Calculated properties

TaIr2 (Cmcm); r2SCAN meta-GGA (remark: doubtful); unit cell dimension b 12.08 Å
HfCo2NiSi5 (P3m1), uniaxial strain ε = +0.8% along [0001]; r2SCAN meta-GGA; unit cell dimension a 3.835 Å; lattice constant c 9.774 Å; D_calc 6.609 g/cc; mean NN distance 2.312 Å; min. Si–1NN distance 2.238 Å; longest Si–neighbour distance in the first coordination sphere 2.900 Å
Rb2AgAsF6 (Fm-3m), lattice parameters set to Rb2AgRuF6 values; BLYP; calculated E_gap 2.3 eV
R-Nb2O5, uniaxial strain ε = -1.2% along [001]; HSE06 hybrid DFT; cell volume per atom 14 Å3/atom [observed: unstrained Nb2O5 (C2/m): volume = 14.64 Å³/atom (diffraction)]